Calculated properties

compound, space group, system, theory, remark, result, observed
Zr8Pt2AgAu, "I4/mmm, tetragonal", -, HSE06, -, computed band gap 0.0 eV, -
L12 MnPt3, -, +1% biaxial strain in the (111) plane, PBEsol, -, volume 15 Å³ per atom, unstrained MnPt3 (Pm-3m): volume 14.80 Å³/atom (diffraction)
elemental sodium, "Im-3m, cubic", -1.5% biaxial strain in the (111) plane, HISS, "doubtful: differences from other cells or methods may come from unequal k-meshes, smearings or other settings", "mean in-plane stress, positive in tension -0.296 GPa", -
Ti2TaMo2, "R-3m, rhombohedral", -, r2SCAN, -, lattice constant a 4.503 Å; lattice constant c 14.01 Å; density 9.486 g/cm³; mean distance to the nearest neighbour 2.679 Å, -
Cs2SrMnBr6, "Fm-3m, cubic", -, r2SCAN+rVV10, -, net magnetic moment 0.5 μB per atom, -
MgYAu4, "F-43m, cubic", -, BEEF-vdW, -, bulk modulus 93 GPa, -
Y2NS, "P63/mmc, hexagonal", -, PET-OMat-S (machine-learned potential), without LO-TO splitting, highest zone-center phonon frequency 376 cm⁻¹, -
NaAg3SiSe4, "P-43m, cubic", -, PBEsol, -, lowest optical phonon at the zone centre (negative if imaginary) -29.55 cm⁻¹; birefringence (extraordinary less ordinary index) 0.000, -
SnZn4Te2Se3, "Cm, monoclinic", -, PET-OMAD-S (machine-learned potential), -, formation energy -0.4 eV per atom, -
Ca3ZnAl3In2, "P-62m, hexagonal", -, LDA, -, density of states within about 0.2 eV of the Fermi level 0.422 states/eV per atom, -
NaBiSe2, "R3m, rhombohedral", -, r2SCAN-L, -, volume 27 Å³ per atom, -
AuPbBi, F-43m, -, HSE06, -, volume 28 Å³ per atom, -
ordered Sn0.2Si0.8, "I-4m2, tetragonal", on the lattice of GeSi4, PET-OMat-S (machine-learned potential), without LO-TO splitting, highest zone-center phonon frequency 519 cm⁻¹, -
ordered HfSi0.5Ge0.5O4, "I-4m2, tetragonal", -, LDA, doubtful: it includes the strain energy of another functional's geometry, formation energy -3.3 eV per atom, -
chalcopyrite silver aluminium diselenide, "I-42d, tetragonal", -2% uniaxial strain along [100], PBEsol, without LO-TO splitting, highest zone-center phonon frequency 354 cm⁻¹, -
copper trifluoride, "R-3c, rhombohedral", +1.2% biaxial strain in the (10-10) plane, LAK, -, computed band gap 0.0 eV, -